Computed values

Formula & Symmetry & System & Method & Remark & Result & experimental value \\
\hline
hexagonal Co$_3$Mn & P$\bar{6}$m2 & - & MACE-MPA-0 (machine-learned potential) & - & Hill-averaged shear modulus G$_H$ 91.53 GPa; isotropic Young's modulus in the Voigt–Reuss–Hill (VRH) scheme 235.6 GPa; elastic constant C$_{11}$ 321.4 GPa; elastic constant C$_{12}$ 148.0 GPa; elastic constant C$_{13}$ 89.23 GPa; elastic constant C$_{33}$ 363.4 GPa & - \\
ScB2N3 & Cm & - & PET-OMat-S (machine-learned potential) & doubtful: it includes the strain energy of another functional's geometry & enthalpy of formation -1.00 eV/atom & - \\
TiWCN & P3m1 & - & PET-MAD-S 1.6 (machine-learned potential) & - & elastic constant C$_{44}$ 132.1 GPa & - \\
L12 LaPd$_3$ & - & - & PET-MAD-S 1.6 (machine-learned potential) & without LO-TO splitting & highest optical phonon frequency at Γ 149 cm⁻¹ & - \\
orthorhombic CoCu$_5$Sn$_2$ & Pmm2 & at 5 GPa & GGA-PBE & - & largest Cu–ligand distance in the first coordination shell 2.965 Å; relative volume change -3.765 % & - \\
TiGe3Si2N8 & Pm & - & GGA-PBEsol & - & V/N 11.9 A^3/atom & - \\
cubic O$_6$Pb$_2$SnTi & Fm$\bar{3}$m & - & MACE-MPA-0 (machine-learned potential) & - & frequency of the lowest Γ-point optical mode (negative values denote imaginary frequencies) -142.5 cm⁻¹ & - \\
TaNbW2 & P2/m & +2% biaxial strain in the (001) plane & GGA-PBE & - & DOS near E$_F$ (about ±0.2 eV) 0.695 states/eV per atom & - \\
rhombohedral BaSrTi$_2$O$_6$ (BST 50/50) & R3m & -0.8% biaxial strain in the (0001) plane & GGA-PBE & - & length of lattice vector a 5.619 Å; cell parameter along the c axis 14.01 Å; density 5.420 g/cc; average distance from each atom to its closest neighbor 2.056 Å; shortest center-to-vertex distance in the Ti coordination polyhedron 1.884 Å; largest Ti–ligand distance in the first coordination shell 1.886 Å & - \\
In2GaAlS6 & P-6m2, No. 187 & - & GGA-PBEsol & - & V/N 20.6 A^3/atom & - \\
Ba2ZrSnO6 & P4/mmm & P4/mmm order with 33% unlike pairs & LAK & doubtful: it includes the strain energy of another functional's geometry & configurational energy (Fm$\bar{3}$m ordering taken as zero) 15.16 meV per atom & - \\
In4GaAlN6 & P3m1, No. 156 & -1% [11-20] uniaxial strain & DFT-LDA & - & direction-averaged hole mass m$_h$ (harmonic mean) 0.164 m_e; strain energy per atom 0.849 meV per atom; σ (uniaxial, tension positive) -1.879 GPa & - \\
trigonal ZnSiN$_2$ (zinc silicon nitride) & P3m1 & +0.75% biaxial strain in the (0001) plane & GGA-PBE & - & frequency of the lowest Γ-point optical mode (negative values denote imaginary frequencies) 165.2 cm⁻¹ & - \\
cubic rubidium trifluorozincate & - & - & PW91 & doubtful & direction-averaged hole mass m$_h$ (harmonic mean) 1.239 m_e & - \\
zinc-blende GeSn & - & at 4 GPa & optB88-vdW & without LO-TO splitting & highest optical phonon frequency at Γ 239 cm⁻¹ & - \\
cubic Ge$_7$Si & P$\bar{4}$3m & - & GGA-PBEsol & - & bulk modulus 72 GPa & - \\
Pd & Fm-3m & - & r2SCAN meta-GGA & - & DOS near E$_F$ (about ±0.2 eV) 2.062 states/eV per atom; average v$_F$ 2.894 10⁵ m/s & - \\
half-Heusler MnPtSb & - & - & HSE06 hybrid DFT & - & computed VBM–CBM gap 0.00 eV & - \\
trigonal AlGaInP$_3$ & P3m1 & - & WC & - & direction-averaged hole mass m$_h$ (harmonic mean) 0.245 m_e & - \\
tetragonal Co$_4$Ge$_7$Hf$_4$ & I4/mmm & -1% biaxial strain in the (001) plane & GGA-PBE & - & computed VBM–CBM gap 0.00 eV & - \\
cubic Al$_4$CdO$_8$Zn & F$\bar{4}$3m & - & SevenNet-l3i5 (machine-learned potential) & - & V/N 10.3 A^3/atom & - \\
rhombohedral Al$_2$I$_2$P$_2$Zn & R3m & at 3 GPa & rVV10 & - & DOS near E$_F$ (about ±0.4 eV) 0.358 states/eV per atom & - \\
CaI$_8$Pb$_3$ & - & 2D form & HSE06@PBE & - & computed VBM–CBM gap 3.42 eV & - \\
cubic HfO2 & Fm-3m & at 4 GPa & GGA-PBE & without LO-TO splitting & highest optical phonon frequency at Γ 585 cm⁻¹ & HfO2 (P21/c) at ambient pressure: highest zone-centre phonon = 773 cm⁻¹ (Raman scattering) \\